First-principles data

1. Li2H2SeO5 in P21, -2.4% uniaxial strain along [001]: PBEsol (remark: doubtful) hole mass (harmonic mean over directions) 5.965 m_e
2. B20 RuSi, +3% uniaxial strain along [111], other dimensions held: vdW-DF-cx calculated smallest direct gap 0.264 eV [measured: unstrained RuSi (P213): band gap 0.31 eV (activated resistivity)]
3. HfGeO4 in P-4m2, at 20 GPa: SCAN volume 9.5 Å³ per atom [measured: HfGeO4 (I41/a) at ambient pressure: volume 10.34 Å³/atom (diffraction)]
4. Cs2CdHgF6 in #225: WC formation energy -2.20 eV per atom
5. Al8P7As in #25, +1% uniaxial strain along [010]: GFN1-xTB (tight binding) energy relative to the unstrained cell 0.632 meV/atom, uniaxial stress, positive in tension 0.916 GPa
6. AlB3N4 in #44, at 6 GPa: r2SCAN+D3(BJ) mean electron effective mass 0.61 electron masses
7. V4GeS8 in F-43m: PW91 calculated band gap 0.00 eV [measured: band gap 0.35 eV (cubic lacunar spinel, single crystal, 300 K, infrared reflectivity)]
8. Cu2NF in #115: PW91 calculated band gap 0.00 eV
9. Sr7CaTi8O24 in #221: rigid-ion Morse (force field) volume 12.0 Å³ per atom
10. Li2TaNbO6 in #146, R3 order with 54% unlike pairs: MACE-MPA-0 (machine-learned potential) energy relative to the R3 order with 100% unlike pairs 67.64 meV/atom
11. Ba2ZrTiO6 in Pmm2, +0.75% uniaxial strain along [001]: PBEsol volume 13.8 Å³ per atom
12. Sc3GaAl2N6 in Amm2, -2.4% biaxial strain in the (100) plane: r2SCAN hole mass (harmonic mean over directions) 0.409 m_e, energy relative to the unstrained cell 17.72 meV/atom, mean in-plane stress, positive in tension -10.36 GPa
13. HfZrTi2O8 in #21, -1.6% uniaxial strain along [001]: MACE-MPA-0 (machine-learned potential) energy relative to the unstrained cell 1.606 meV/atom, uniaxial stress, positive in tension -2.419 GPa
14. Zr2Nb3CN4 in #71, -2% biaxial strain in the (001) plane: PBE volume 11.2 Å³ per atom
15. Na2PtI6 in #225: PET-OMat-S (machine-learned potential) formation energy -0.69 eV per atom
16. Al3P2As in #164, +1% biaxial strain in the (0001) plane: MACE-MPA-0 (machine-learned potential) volume 17.1 Å³ per atom
17. In3GaAl2N6 in #8, -1.2% biaxial strain in the (001) plane: rev-vdW-DF2 mean electron effective mass 0.14 electron masses
18. 2H-CrSe2, +2% biaxial strain in the (0001) plane: LDA volume 18.4 Å³ per atom
19. CoNiGeSi in #31: revPBE formation energy -0.32 eV per atom
20. Mg2TiGeO6 in #146, +0.5% biaxial strain in the (0001) plane: rigid-ion Morse (force field) volume 10.3 Å³ per atom
21. HfTi3AlN3 in #187: LAK density of states within about 0.4 eV of the Fermi level 0.277 states/eV per atom
22. KLiTe in P4/nmm, +3% biaxial strain in the (001) plane, other dimensions held: r2SCAN+D3(BJ) calculated smallest direct gap 3.034 eV
23. rock-salt TiN in Fm-3m, +1.2% biaxial strain in the (001) plane: revPBE calculated band gap 0.00 eV [measured: unstrained TiN (rock-salt (B1), Fm-3m): band gap 0 eV (a metal, no gap)]
24. Co2GeSi in #4: PBEsol formation energy -0.49 eV per atom
25. WMoS3Se in P3m1: PBE+D3(BJ) volume 17.9 Å³ per atom
26. fergusonite YTaO4 in #15: PBEsol lattice constant a 6.939 Å, lattice constant b 10.90 Å, lattice constant c 5.039 Å, density 7.652 g/cm³, mean distance to the nearest neighbour 1.961 Å, β of the conventional cell 130.5 ° [measured: b = 10.931 Å (powder X-ray diffraction, on the paper's own axes); YTaO4 (phase not stated): density 7.5 g/cm³ (Nb-activated phosphor)]
27. Ti3Co3Ge2Si in P-6: SevenNet-0 (machine-learned potential) lowest optical phonon at the zone centre (negative if imaginary) 90.37 cm⁻¹
28. Nb2TiVSe8 in #12, +1.5% biaxial strain in the (001) plane: PBEsol lattice constant a 11.37 Å, lattice constant b 6.928 Å, lattice constant c 6.358 Å, density 6.080 g/cm³, mean distance to the nearest neighbour 2.517 Å, shortest distance from Se to its first shell of neighbours 2.482 Å
29. Hg2SSe in #115: AM05 volume 27.5 Å³ per atom
30. Na2La2Si3O10 in #139: SevenNet-l3i5+D3(BJ) (machine-learned potential) lowest optical phonon at the zone centre (negative if imaginary) 76.22 cm⁻¹
31. SrBeTiPb2 in #129, on the lattice of CaBeTiPb2: PBE spin polarisation near the Fermi level -22.78 %, largest spin moment on one atom 1.046 μB
32. Pb3Si5 in #21: LAK density of states within about 0.2 eV of the Fermi level 0.424 states/eV per atom